Calculated properties

At the GGA-PBE level, rhenium monosilicide [Pm-3m] shows a calculated electronic band gap of 0.00 eV. In the lab, ReSi (FeSi type, P213) shows a band gap of 0 eV (a metal, no gap). At the r2SCAN+rVV10 level, FeWCl₇ [Ama2] shows a formation energy of -1.09 eV atom⁻¹. At the r²SCAN level, NdZn₅ [P6/mmm] (remark: 4f moments left out) shows a magnetic moment of 0.00 μ_B/atom. At the r²SCAN level, NaLaRe₂O₆ [Pmn2₁] shows a formation energy of -2.19 eV atom⁻¹. According to r²SCAN, Gd4Pt2Au7Ga7 [P-4m2] has a theoretical density of 12.15 g/cm³, a formation energy ΔEcp relative to the most competing phases of 10 meV per atom, a cohesive energy of 4.29 eV atom⁻¹ and a D(EF) of 0.50 per eV per atom. At the r²SCAN level, TlBaBO₃ [P-3m1] shows a theoretical density of 6.53 g/cm³, a formation energy ΔEcp relative to the most competing phases of -9 meV per atom and a cohesive energy of 5.56 eV atom⁻¹. At the GGA-PBE level, CaMgAg₂ [Fm-3m] shows a theoretical density of 5.23 g/cm³, a cohesive energy of 2.38 eV atom⁻¹ and a D(EF) of 0.49 per eV per atom. According to r2SCAN+rVV10, TaWSe [P4/nmm] has a V/N of 18.4 Å³/atom. At the r²SCAN level, tetragonal Mn₂PtSn shows a formation energy of -0.35 eV atom⁻¹. At the r2SCAN+rVV10 level, CaGdAgS₃ [C2/m] shows a site magnetic moment (max.) of 6.95 μB, a magnetic polarization J of 0.00 T and an energy advantage of parallel spin alignment over the best alternative arrangement of -1 meV per magnetic atom. According to HSEsol, BaCu₂ThTe₄ [C2/m] has a magnetic moment of 0.00 μ_B/atom. According to r2SCAN+D4, SiHF3 [P21/c] has a theoretical density of 2.01 g/cm³ and a formation energy ΔEcp relative to the most competing phases of -3 meV per atom. At the r2SCAN+rVV10 level, barium chloroiodide [Pnma] shows a theoretical density of 4.84 g/cm³, a formation energy ΔEcp relative to the most competing phases of -54 meV per atom and a cohesive energy of 4.28 eV atom⁻¹. As measured, BaICl (Pnma) has a density of 4.6 g/cm³ (Eu-doped). According to r2SCAN+rVV10, BeHCl [P21/c] has a theoretical density of 1.73 g/cm³, a formation energy ΔEcp relative to the most competing phases of 22 meV per atom and a cohesive energy of 3.39 eV atom⁻¹. At the r2SCAN+U level, Cr₄O₅(OH)₃ [Pm] shows a site magnetic moment (max.) of 2.41 μB, a magnetic polarization J of 1.05 T, a spin polarization ratio at the Fermi energy (absolute value) of 100 % and an energy advantage of parallel spin alignment over the best alternative arrangement of 6.6 meV per magnetic atom. At the r2SCAN+rVV10 level, CuBe [Pm-3m] (wavelength: 633, thickness: 10) shows a b* of 9, a chroma √(a*² + b*²) of 9, a fraction of incident solar radiation absorbed by a flat surface of 9 %, a daylight transmission through a film of thickness 10 nm of 57 % and a photon-energy span of the hyperbolic band of 0.00 eV. According to r2SCAN+U with independent particles and r2SCAN+U's gap, infinite-layer SrFeO₂ [P4/mmm] (gap: own, wavelength: 589, thickness: 500) has a variation of the optical absorption onset with polarisation of 1.26 eV, an absorption coefficient at 589 nm of 4.54 per μm, a photovoltaic efficiency limit for an absorber thickness of 500 nm of 13.7 % and an independent-particle electronic dielectric constant of 4.93. At the GGA-PBE level, rhombohedral cesium germanium triiodide (compare: elements) shows a DFT-PBE atomic volume of 45.78 Å³/atom and a PBE formation energy of -0.852 eV atom⁻¹. Experiment gives CsGeI3 (R3m) a volume of 42.79 Å³/atom (293 K, diffraction). At the r2SCAN+U level, Fr₂NiCl₄ [Cmcm] shows a V/N of 33.2 Å³/atom. At the r2SCAN+rVV10 level, KNaMn₂O₄ [C2/m] shows a V/N of 12.4 Å³/atom. At the PBEsol+U+V (U and V by linear response) level, potassium hexafluorocobaltate(III) [Fm-3m] (element: Co) shows a maximum local magnetic moment (PBEsol+U+V) of 0.00 μB. According to HSE, AgVCl₆ [R-3] has a calculated electronic band gap of 1.26 eV. At the GGA-PBE level, platinum digermanide [Pa-3] shows a formation energy of -0.26 eV atom⁻¹. According to r2SCAN+U fit to orders, mean field, CsCoO₂ [C2/c] (transition: Néel) has a MFA antiferromagnetic transition temperature T_N by energy-mapping analysis of 1179 K.